CuO, slab model of the (101) surface, ~8 Å thick, outermost O replaced by S | PBEsol (remark: doubtful: the cells may be in different spin or electronic states, so their differences needn't come from the stated change) | electronic density of states near the Fermi level (within about 0.2 eV): 0.427 states/eV per atom | spin polarisation of the electronic states near the Fermi level: 4.15 % | max. atomic spin moment m<sub>s</sub>: 0.311 μ_B
tetragonal MnCoIn<sub>2</sub> (P4/mmm) | PBE | lattice parameter a: 4.483 Å | c lattice constant: 3.300 Å | ρ<sub>calc</sub>: 8.599 g/cc | average nearest-neighbour interatomic distance: 2.783 Å | avg. distance from In to its 8 NNs: 2.783 Å
rhombohedral ordered Sc<sub>0.6</sub>Al<sub>0.4</sub>N (R-3m), neutral aluminum monovacancy, pure-element reservoirs, 40-atom supercell | SevenNet-l3i5 (machine-learned potential) | ΔE<sub>f</sub>: 6.84 eV
hexagonal ordered Ta<sub>0.5</sub>Nb<sub>0.5</sub>P (P-6m2) | PBEsol | electronic density of states near the Fermi level (within about 0.4 eV): 0.230 states/eV per atom
monoclinic Ba<sub>2</sub>ZnO<sub>3</sub> (001) (C2/c), d<sub>slab</sub> = 18.7 Å | LDA | valence band maximum below the vacuum level: 3.80 eV
cubic PtBi<sub>2</sub> (001), d<sub>slab</sub> = 13.4 Å | PBEsol | average nearest-neighbour interatomic distance: 2.728 Å | geometric slab thickness excluding atomic radii: 11.57 Å | minimum interatomic distance: 2.715 Å
Cd3SeS2 (Cmc21), (110) surface, 12.6 Å film | PET-OMat-S (machine-learned potential) | surface energy per unit area: 0.27 J/m^2
2H-WTe<sub>2</sub>, two-dimensional (2D) nanosheet, 1-layer | LDA | conduction band minimum below the vacuum level: 3.68 eV
orthorhombic Li<sub>2</sub>Ga (Cmcm), neutral lithium monovacancy (8-fold site), simulation box of 36 atoms | PBEsol | electronic density of states near the Fermi level (within about 0.4 eV): 0.275 states/eV per atom
rhombohedral Nb<sub>3</sub>CN<sub>2</sub> (R32), neutral carbon-on-nitrogen antisite defect, simulation box of 24 atoms | LDA | electronic density of states near the Fermi level (within about 0.4 eV): 0.441 states/eV per atom
GeI2 (R-3m), sheet, 3 layers | LDA | conduction band minimum below the vacuum level: 3.89 eV
monoclinic NbOI<sub>2</sub> (C2), two-dimensional (2D) nanosheet, number of layers: 3 | PBE+D3(BJ) | cleaving energy: 0.30 J/m^2
orthorhombic ordered W<sub>0.5</sub>Mo<sub>0.5</sub>Si<sub>2</sub> (010) (Cmmm), d<sub>slab</sub> = 7.9 Å | PBE | surface energy per unit area: 2.33 J/m^2
rhombohedral PbSiAs<sub>2</sub> (R3m), indium at the silicon position, ε<sub>biaxial</sub> = -1.5%, strain plane (0001) in the ordered-cell basis, doping level 1/7 | LDA (remark: doubtful) | net spin magnetisation per cell: 0.000 μ_B | max. atomic spin moment m<sub>s</sub>: 0.000 μ_B
trigonal TiTaAlC (P-3m1), neutral tantalum monovacancy, simulation box of 32 atoms | PBEsol | average nearest-neighbor outward relaxation at the defect site: -0.006 Å | maximum atomic displacement in the host lattice: 0.061 Å
triclinic TiZrSnSiO<sub>8</sub> (P-1) | PBEsol (remark: doubtful: it includes the strain energy of another functional's geometry) | energy of mixing ΔE<sub>mix</sub> (reference states: TiSn<sub>2</sub>SiO<sub>8</sub> and TiZr<sub>2</sub>SiO<sub>8</sub>, both in space group C2/m): 13.16 meV/atom
Co3PdGe4 (C2/m) | MACE-MPA-0 (machine-learned potential) | lowest ω<sub>opt</sub>(Γ) (< 0 if imaginary): 60.71 cm-1
MgZnO2, (110) film, about 8 Å thick ({100} on the underlying cubic axes), with Sn for the outermost Zn | LDA | valence band maximum below the vacuum level: 4.78 eV
monoclinic GaAlO<sub>3</sub> (Cc), neutral gallium-on-aluminum antisite defect, simulation box of 30 atoms | HSE06@PBE | computed widest band gap in the vicinity of the Fermi level: 5.091 eV | computed electronic gap between occupied and empty levels: 5.091 eV; vs measured: GaAlO3 (alloy, R-3c): band gap = 6.45 eV (film, XPS energy-loss onset)
orthorhombic ordered Ga<sub>0.5</sub>Al<sub>0.5</sub>N (Pmc2<sub>1</sub>), neutral nitrogen monovacancy (site 1 of 2), pure-element reservoirs, 32-atom supercell | PW91 (remark: doubtful: it includes the strain energy of another functional's geometry) | ΔE<sub>f</sub>: 4.49 eV
Ge (Ia-3) | LDA | electronic density of states near the Fermi level (within about 0.2 eV): 0.198 states/eV per atom
orthorhombic MgW (100) (Cmmm), d<sub>slab</sub> = 11.8 Å | PBE | electron work function: 3.61 eV
hexagonal MoRh (P-6m2) | PET-OMat-S (machine-learned potential) | atomic volume: 14.8 Å3/atom
orthorhombic ordered Si<sub>1.5</sub>Ge<sub>0.5</sub>C (100) (Imm2), d<sub>slab</sub> = 4.9 Å | r2SCAN (remark: doubtful: it includes the strain energy of another functional's geometry) | surface energy per unit area: 1.82 J/m^2